First-principles data

Nd2MnO4 (I4/mmm), on the lattice of Nd2CuO4 by GGA-PBE (remark: doubtful: differences from other cells or methods may come from unequal k-meshes, smearings or other settings) → highest spin magnetic moment among all atomic sites 2.871 μ_B
InGa3Se3S (P3m1), at 1 GPa by LDA+SOC → m_e* 0.09 m₀
MoCo (R-3m) by WC → density of electronic states g(E) within roughly 0.4 eV on either side of the Fermi level 1.148 states/eV per atom, highest spin magnetic moment among all atomic sites 0.901 μ_B
Lu2CaS4 (Fd-3m) by HSE06@PBE → calculated E_g 3.71 eV
Mg7S4Se3 (R3m) by optB88-vdW → volume 24.9 Å³/atom
LaYGeI2, sheet, +1.5% biaxial strain in its plane by LDA (VWN) → harmonic mean of the directional hole effective masses 0.496 m₀
Ca2MgPbGe2 (I-4) by GGA-PBE → E_form -0.29 eV per atom
HfZrSi2O8 (Pmm2) by SevenNet-l3i5 (machine-learned potential) → E_form -2.47 eV per atom
NaW2O6 (Fm-3m) by r²SCAN → density of electronic states g(E) within roughly 0.2 eV on either side of the Fermi level 0.145 states/eV per atom
TiReSi (P-62m), +1% uniaxial strain along [0001] by LDA → calculated E_g 0.00 eV
Nb6WC2N5 (P3m1) by revTPSS → density of electronic states g(E) within roughly 0.4 eV on either side of the Fermi level 0.287 states/eV per atom
HfZr3O8 (Amm2) by MACE-MPA-0+D3(BJ) (machine-learned potential) → E_form -3.61 eV per atom
HfZn3 (Pm-3m) by RPBE → density of electronic states g(E) within roughly 0.2 eV on either side of the Fermi level 0.643 states/eV per atom, average v_F 4.658 10⁵ m/s, Hill shear modulus 39.66 GPa, Young's modulus E in the Hill approximation 104.2 GPa, elastic stiffness coefficient c11 116.1 GPa, elastic stiffness coefficient c12 81.51 GPa
Ta5VC6 (P-3m1) by GGA-PBE → volume 10.9 Å³/atom
MgPb2S2Se (Imm2), -3% biaxial strain in the (001) plane by GGA-PBEsol → calculated minimum direct band gap 0.495 eV
TaVWC3 (Imm2) by LDA → density of electronic states g(E) within roughly 0.2 eV on either side of the Fermi level 0.516 states/eV per atom
AlSb (F-43m) by MACE-MPA-0 (machine-learned potential) → Hill shear modulus 25.01 GPa, Young's modulus E in the Hill approximation 64.93 GPa, elastic stiffness coefficient c11 76.27 GPa, elastic stiffness coefficient c12 42.35 GPa, elastic stiffness coefficient c44 32.45 GPa, ν (Hill average) 0.298; vs expt.: shear modulus = 31.9 GPa, Young's modulus = 79.4 GPa (zincblende, isotropic polycrystal average), C11 = 87.7 GPa (single crystal, 300 K), C12 = 43.41 GPa (single crystal, 298 K), C44 = 40.76 GPa (zinc blende, 300 K), Poisson's ratio = 0.268 (isotropic average of measured elastic constants)
CdZnSeTe (R3m) by GGA-PBEsol (remark: doubtful) → ε(0) 11.6
Sr2Fe2OS2F2 (I4/mmm), +1% uniaxial strain along [100] by GGA-PBE (remark: doubtful) → DOS spin polarization near E_F -49.05 %
InGa3O6 (R3) by GGA-PBE → E_form -1.73 eV per atom
YFeCu (Imma), +2% biaxial strain in the (001) plane, other dimensions held by GGA-PBE → magnetization M 0.48 Bohr magnetons per atom
CaC2-type BaO2, +1% biaxial strain in the (110) plane by GGA-PBE → energy relative to the unstrained structure 1.053 meV/atom, average in-plane normal stress (+ tensile, − compressive) 1.214 GPa
Mg2Zn3O5 (Imm2) by GGA-PBEsol → first-shell O bond distance (max.) 1.982 Å
GaAl6As6P (R3m) by GGA-PBE → harmonic mean of the directional hole effective masses 0.215 m₀